Simulation summary

crystal	space group	system	functional	remark	result	measured
hafnium germanate (HfGeO4)	Cmmm, No. 65	+3% biaxial strain in (001), no Poisson relaxation	SevenNet-l3i5 (machine-learned potential)	without LO-TO splitting	top zone-centre optical mode 684 1/cm	-
Au3In4Sn2	P3m1	-	PET-OMat-S (machine-learned potential)	-	formation enthalpy -0.21 eV per atom	-
Al2AsBi	P3m1, No. 156	-	DFT (PBE)	-	mean atomic volume 28.1 Å³/atom	-
CoPW	Pnma, No. 62	+0.5% [010] uniaxial strain	CHGNet 0.3.0 (machine-learned potential)	doubtful: it relaxed to a cell whose proportions differ from the given one's by over 8%	mean atomic volume 12.3 Å³/atom	-
AlCNW	P3m1, No. 156	-	WC	-	mean density of states in a window of roughly ±0.2 eV centred on E_F 0.243 states/eV per atom; ⟨v_F⟩ 4.028 10⁵ m/s	-
MnPTa	P4/nmm, No. 129	keeping the VMnP lattice	DFT (PBE)	-	mean density of states in a window of roughly ±0.2 eV centred on E_F 0.686 states/eV per atom; DOS spin polarization near E_F -28.05 %; maximum spin magnetic moment on a single atom 0.964 μ_B	-
MoNi	P4/mmm, No. 123	keeping the NiCu lattice	DFT (PBEsol)	-	(ρλ)_avg over directions 4.524 10⁻¹⁶ Ω m²; (ρλ)_ab 4.020 10⁻¹⁶ Ω m²; out-of-plane (c-axis) ρλ product 6.038 10⁻¹⁶ Ω m²	-
AsBeLi	P4/nmm, No. 129	+2.25% biaxial strain in (110), no Poisson relaxation	SevenNet-0 (machine-learned potential)	without LO-TO splitting	top zone-centre optical mode 468 1/cm	-
Hf2N5Ti2V	R3m, No. 160	-	DFT (LDA)	-	computed electronic band gap 0.00 eV	-
HfVS4	-	sheet, -1.6% uniaxial strain in its plane, at right angles to a shortest lattice vector	DFT (LDA)	-	mean density of states in a window of roughly ±0.2 eV centred on E_F 0.573 states/eV per atom; DOS spin polarization near E_F 42.53 %; maximum spin magnetic moment on a single atom 0.689 μ_B	-
rhombohedral bismuth ferrite	R3c, No. 161	external pressure of 10 GPa	PBEsol+U	-	total magnetic moment per atom 0.00 μB per atom	BiFeO3 (perovskite): saturation moment per atom = 0.01 μB (in a saturating field, 5 K, weak ferromagnetism of canted antiferromagnet, epitaxial film, SQUID magnetometry)
Cd4SSe2Te	Pm	+1.5% uniaxial strain along [010], other dimensions held	HSE06@PBE	-	computed smallest direct gap 0.977 eV	-
ZnGaAl	P4mm	-	PET-MAD-S 1.6 (machine-learned potential)	doubtful: it relaxed to a cell whose proportions differ from the given one's by over 8%	formation enthalpy 0.09 eV per atom	-
CdHgS2	P3m1	+1.6% biaxial strain in the (10-10) plane	DFT (PBEsol)	-	lowest ω_opt(Γ) (< 0 if imaginary) 33.28 1/cm	-
Ga4ScAlN6	Cm	-2.4% uniaxial strain along [001]	r2SCAN+D3(BJ)-ATM	-	computed electronic band gap 2.98 eV	-
L12 Ir3Ta	-	-	DFT (PBEsol)	-	mean atomic volume 14.7 Å³/atom	volume = 14.70 Å³/atom (diffraction)
TiO2	P3121	-0.5% uniaxial strain along [11-20]	rigid-ion Morse (force field)	-	mean atomic volume 19.2 Å³/atom	unstrained TiO2 (P42/mnm): volume = 10.40 Å³/atom (diffraction)
Li2TaNbO6	C2	-	DFT (r2SCAN)	-	formation enthalpy -2.85 eV per atom	-
Li2CuS2	P-4m2	P-4m2 order with 33% unlike pairs	vdW-DF2	-	total energy minus that of the P-4m2 configuration in which 67% of pairs are unlike 76.40 meV atom⁻¹	-
Si4TiWZr2	Pm, No. 6	-2.4% [100] uniaxial strain	SevenNet-l3i5 (machine-learned potential)	-	E_strain 6.710 meV atom⁻¹; axial stress under uniaxial loading (tensile positive) -5.658 GPa	-
HfWS3Se	P3m1	-	TPSS	-	D(E_F) 0.252 states/eV per atom	-
InPS4	I-4, No. 82	+3% [100] uniaxial strain	RPBE	-	computed electronic band gap 2.45 eV	unstrained InPS4 (I-4): band gap = 3.44 eV
Li3In	Fm-3m	-1.5% uniaxial strain along [110]	DFT (PBE)	-	mean atomic volume 18.2 Å³/atom	-
MoNb2N3	P-62m	-	DFT (PBE)	-	mean density of states in a window of roughly ±0.4 eV centred on E_F 0.358 states/eV per atom	-